Calculated properties

Within r²SCAN, Ta3Nb2Ag in #123 is found to have a resistivity at 300 K of 34.7 μΩ cm.
CdZn2HgSeTe3 in #8 (ε_biax = +2% in the (001) plane) was studied in BEEF-vdW, where its energy relative to the unstrained cell equals 3.225 meV/atom and its mean in-plane stress, positive in tension equals 0.830 GPa.
Within GGA-PBEsol, zirconium orthogermanate (ZrGeO4) in #65 (ε_biax = +1.6% in the (010) plane) is found to have a mean lattice thermal conductivity at 300 K of 13.28 W/(m K) and a mean lattice thermal conductivity at 300 K with a single isotope of each element of 13.44 W/(m K).
Ag2Ga2Te3S in C2 was studied in HSE06, where its volume equals 28.4 Å³ per atom.
Within r2SCAN+D3(BJ), ScVO4 in P2/c is found to have a mean electronic relative permittivity of 6.027 and a long-wavelength refractive index (mean over directions) of 2.455.
InGa4As5 in #44 was studied in GGA-PBEsol, where its elastic Debye temperature equals 309.0 K.
When CsBrF6 (R-3) is measured, the volume is 17.48 Å³/atom (diffraction). caesium hexafluorobromate (CsBrF6) in #166 was studied in r2SCAN+D4, where its volume equals 18.4 Å³ per atom.
Within GW (G₀W₀@HSE06), rhombohedral potassium niobium oxide (ε_biax = -2% in the (11-20) plane) is found to have a theoretical smallest direct gap of 4.658 eV.
Within HSE06, IrPS in P213 (+3.6% uniaxial strain along [001]) (remark: without LO-TO splitting) is found to have a top optical phonon of 482 cm⁻¹.
LiSc2TaO6 in #146 was studied in MACE-MPA-0 (machine-learned potential), where its elastic constant C44 equals 52.29 GPa, its Poisson's ratio (Hill average) equals 0.236, its longitudinal speed of sound in a polycrystal equals 5.815 km/s, its transverse speed of sound in a polycrystal equals 3.419 km/s and its elastic Debye temperature equals 494.2 K.
wurtzite magnesium selenide (ε_biax = -3% in the (10-10) plane) was studied in HSE06, where its lowest optical phonon at the zone centre (negative if imaginary) equals 56.43 cm⁻¹.
ScHgZnAl in #216 was studied in PET-OMAD-S (machine-learned potential), where its energy of formation equals -0.29 eV per atom.
NiIn4 in Pm-3m was studied in GGA-PBEsol, where its density of states within about 0.2 eV of the Fermi level equals 0.535 states/eV per atom, its shear modulus (Hill average) equals 19.61 GPa, its Young's modulus (Hill average) equals 53.08 GPa, its elastic constant C11 equals 121.1 GPa, its elastic constant C12 equals 30.01 GPa and its elastic constant C44 equals 10.24 GPa.
Within PET-MAD-S 1.6+D3(BJ) (machine-learned potential), CdZnSi2P4 in #82 is found to have a volume of 19.8 Å³ per atom.
NiLi7 in Fm-3m was studied in GGA-PBEsol, where its lowest optical phonon at the zone centre (negative if imaginary) equals 20.82 cm⁻¹.
Within GGA-PBEsol, Sr2CrNbO6 in #12 (at a pressure of 6 GPa) (remark: not the ground state; without LO-TO splitting) is found to have a top optical phonon of 835 cm⁻¹.
Hf2PtNiGe2 in #160 was studied in GGA-PBEsol (remark: without LO-TO splitting), where its top optical phonon equals 248 cm⁻¹.
Within GGA-PBEsol, CdZn4Se5 in #119 is found to have a lowest optical phonon at the zone centre (negative if imaginary) of 40.78 cm⁻¹.
NbCuCo4 in #216 was studied in GGA-PBEsol, where its lowest optical phonon at the zone centre (negative if imaginary) equals 109.1 cm⁻¹.
Experiment gives AgGaTe2 (I-42d) a formation enthalpy of -119.6 kJ/mol (298 K, EMF). Within PET-MAD-S 1.6 (machine-learned potential), silver gallium ditelluride (AgGaTe2) in #1 is found to have an energy of formation of -0.23 eV per atom.
TiAuIn in #216 was studied in r²SCAN, where its volume equals 20.7 Å³ per atom.
BaLa2Se4 in Fd-3m was studied in PET-MAD-S 1.6 (machine-learned potential) (remark: without LO-TO splitting), where its top optical phonon equals 171 cm⁻¹.
Ba2MgS2Br2 in I4/mmm (+1% biaxial strain in the (100) plane) was studied in r²SCAN, where its lattice constant c equals 16.88 Å, its density equals 4.155 g/cm³, its mean distance to the nearest neighbour equals 2.839 Å, its shortest distance from Mg to its first shell of neighbours equals 2.469 Å, its longest distance from Mg to its first shell of neighbours equals 2.508 Å and its strain normal to the (100) plane equals -0.593 %.
Within r²SCAN, YSc6InN8 in Cmmm is found to have an energy of formation of -1.84 eV per atom.
PdCl3F in #8 was studied in GGA-PBEsol, where its volume equals 19.5 Å³ per atom.
CrSeTe in P3m1 was studied in PBEsol+DMFT, where its largest lasting moment of a d shell in the paramagnet equals 3.037 μB and its largest instantaneous moment of a d shell equals 3.328 μB.
Within r²SCAN, half-Heusler MgNiSb in #216 is found to have an energy of formation of -0.44 eV per atom.
Within r²SCAN, Sr4SnTe5 in #139 (+1.5% axial strain in the [001] direction) (remark: without LO-TO splitting) is found to have a top optical phonon of 133 cm⁻¹.
Within MS-B86bl, YHfZn2 in #123 is found to have an energy of formation of -0.27 eV per atom.
Within EV93, NaBHfO4 in #82 is found to have a mean electron mass of 0.61 electron masses.
Within HSE06, K3BrCl2F6 in C2/m is found to have a volume of 23.8 Å³ per atom.
Within HSE06, Au3Ga2 in P-3m1 is found to have an energy of formation of -0.14 eV per atom.